Computed values

[r2SCAN+D3(BJ)] rhombohedral ordered Cd0.25Zn0.75Se0.5Te0.5 (space group R3m, No. 160), +1.5% uniaxial deformation along [11-20]: volume = 27 Å³/atom
[HSE03+SOC] Au4Te2SeS (space group Cm) (remark: doubtful: it relaxed to a cell whose proportions differ from the given one's by over 8%): volume = 26 Å³/atom
[optB88-vdW] tetragonal TiVSi (space group P4/nmm, No. 129): volume = 15 Å³/atom
[r2SCAN] rhombohedral ordered In1.5Ga0.5Te3 (space group R3, No. 146): volume = 32 Å³/atom
[HSE06] tetragonal BaVN2 (space group P4/nmm, No. 129): volume = 15 Å³/atom
[HISS+SOC] monoclinic CsK2Ac3Te6 (space group C2/m, No. 12): volume = 43 Å³/atom
[rVV10] Nb2SeS3 (space group P-3m1): volume = 21 Å³/atom
[HSEsol] orthorhombic Sc9Hf2Zr (space group Immm, No. 71), -0.75% uniaxial deformation along [010]: volume = 23 Å³/atom
[HISS] rhombohedral CaCd2ZnTe4 (space group R3m, No. 160): volume = 35 Å³/atom
[HSE06] cubic NbO (space group Pm-3m, No. 221), +1% uniaxial deformation along [111]: volume = 12 Å³/atom; vs observed: unstrained NbO (Pm-3m): volume = 12.44 Å³/atom (diffraction)
[LDA] rhombohedral K4BeP2 (space group R-3m, No. 166): volume = 30 Å³/atom; vs observed: volume = 32.36 Å³/atom (diffraction)
[PET-OMat-S (machine-learned potential)] Sc2Zr2FeRuCo2 (space group I4mm), +1.2% biaxial strain in the (001) plane: volume = 16 Å³/atom
[PET-OMAD-S (machine-learned potential)] monoclinic GaB3AsBi3 (space group Cm, No. 8): volume = 21 Å³/atom
[PET-OMat-S (machine-learned potential)] monoclinic LuOF (space group P21/c, No. 14): volume = 13 Å³/atom
[HSE06] orthorhombic Fe2Pd4CuPt (space group Cmmm, No. 65), at a pressure of 16 GPa: volume = 13 Å³/atom
[AM05] orthorhombic Mg4YSc3Ir2 (space group Amm2, No. 38): volume = 21 Å³/atom